[hybrid DFT (HSE06)] monoclinic C5Hf6N3Ta2 in Pm, neutral vacant hafnium site (site 6 of 6), periodic cell with 32 atoms: mean density of states in a window of roughly ±0.4 eV centred on E_F = 0.190 states/eV per atom
[DFT-PBEsol] (110) cubic RhRuVZn surface in F-43m, t_film = 8.4 Å: surface energy γ = 2.53 J/m2
[r2SCAN+D3(BJ)] orthorhombic Cu5PdZn6 in Cmmm, neutral carbon interstitial, 36-atom supercell, elemental reference states: formation energy = 2.94 eV
[hybrid DFT (HSE06)] (11-20) rhombohedral Cl6CsI surface in R-3m, t_film = 5.0 Å: surface energy γ = 0.02 J/m2
[mBEEF] stannite CdCu2SnTe4, cadmium-site strontium, site fraction 1/4: theoretical HOMO-LUMO gap = 0.195 eV
[HSEsol] AlBiO3, (100)-oriented film, ~8 Å thick, indexed on the ordered crystal's axes: E_vac − E_CBM = 2.78 eV
[MVS] Nb2MoGa2 in P4/mbm, (100) surface, 13.5 Å film: mean density of states in a window of roughly ±0.2 eV centred on E_F = 0.567 states/eV per atom
[DFT-PBEsol] MgZr2Pt2 in P4/mbm, neutral H interstitial, 30-atom cell: mean density of states in a window of roughly ±0.4 eV centred on E_F = 0.613 states/eV per atom
[hybrid DFT (HSE06)] cubic AgInZr6 in Pm-3: mean density of states in a window of roughly ±0.4 eV centred on E_F = 0.729 states/eV per atom
[HISS] (010) monoclinic AgCu9 surface in C2/m, t_film = 7.2 Å (remark: doubtful: it includes the strain energy of another functional's geometry): surface energy γ = 1.32 J/m2
[DFT-PBEsol] LaLuO3 in P3m1: formation energy per atom = -3.51 eV per atom
[DFT-PBEsol] Mg2AuIn in P4/mmm, neutral Mg vacancy, 32-atom cell: mean density of states in a window of roughly ±0.4 eV centred on E_F = 0.344 states/eV per atom
[DFT-PBEsol] cubic Fe3Ge in Fm-3m: magnetic moment = 1.28 μB/atom; vs measured: saturation moment per atom = 1.323 μB (saturation magnetisation)
[DFT-PBEsol] WMo2Co2 in I4mm: theoretical E_gap = 0.00 eV
[AM05] cubic CoInMn2 in F-43m, neutral indium on the manganese site (next to 4 Co and 4 Mn), periodic cell with 32 atoms (remark: doubtful): mean density of states in a window of roughly ±0.4 eV centred on E_F = 0.861 states/eV per atom, spin polarization near E_F = 17.01 %, M_tot per cell = 10.53 μB, highest spin magnetic moment among all atomic sites = 3.054 μB
[DFT (LDA)] (100) orthorhombic FH2K3 surface in Immm, t_film = 9.7 Å: ionization potential = 3.30 eV
[SevenNet-0 (machine-learned potential)] orthorhombic As2IrRuSc in F222: enthalpy of mixing ΔH_mix from the I4/mmm end members ScRu2As2 and ScIr2As2 = -10.95 meV/atom
[GW (G0W0@HSE06)] orthorhombic Ag2GeS4Sr in I222: photon energy at which the absorption coefficient reaches 10 μm⁻¹ = 3.589 eV, optical reflectivity at a wavelength of 589 nm = 18.86 %, n(589 nm) = 2.535, optical constant k at λ = 589 nm = 0.011, n(193 nm) = 2.631, optical constant k at λ = 193 nm = 1.267
[optB88-vdW] Cd3Zn4Te7 in P1: theoretical width of the largest electronic gap close to E_F = 0.874 eV, theoretical HOMO-LUMO gap = 0.874 eV
[hybrid DFT (HSE06)] tetragonal ordered Ag2Te0.5Se2.5 in I4/m, selenium-site bismuth (next to 5 Ag and 1 Te), site fraction 1/15: mean density of states in a window of roughly ±0.4 eV centred on E_F = 0.358 states/eV per atom
[r2SCAN+D3(BJ)] HfTeSe4 in C2/m, neutral Se vacancy (next to 2 Hf and 1 Te), 36-atom cell, from the pure elements: formation energy = 1.84 eV
[DFT (LDA)] (010) monoclinic AlAs4BGa2 surface in Cm, t_film = 5.7 Å (remark: doubtful: the gap is so narrow that the bands may be crossed or inverted): theoretical minimum vertical band gap = 0.098 eV
[DFT-PBEsol] (110) tetragonal IrRhTi4 surface in P4/mmm, t_film = 8.6 Å: mean density of states in a window of roughly ±0.2 eV centred on E_F = 1.099 states/eV per atom
[DFT (r2SCAN)] Y5Bi4Se in I4/m, (100) surface, 4.8 Å film: mean density of states in a window of roughly ±0.2 eV centred on E_F = 0.542 states/eV per atom